First-principles data

Experiment gives TaSi2 (P6422) a volume of 14.47 Å³/atom (diffraction). PBE predicts that TaSi$_{2}$ (space group I4/mmm, #139) has a volume of 15 Å³ per atom.